## WZ InP, at 1.5 GPa
PET-MAD-S 1.6 (machine-learned potential) results
volume: 25.2 Å³ per atom
experimental value: InP (F-43m) at ambient pressure: volume = 25.41 Å³/atom (diffraction)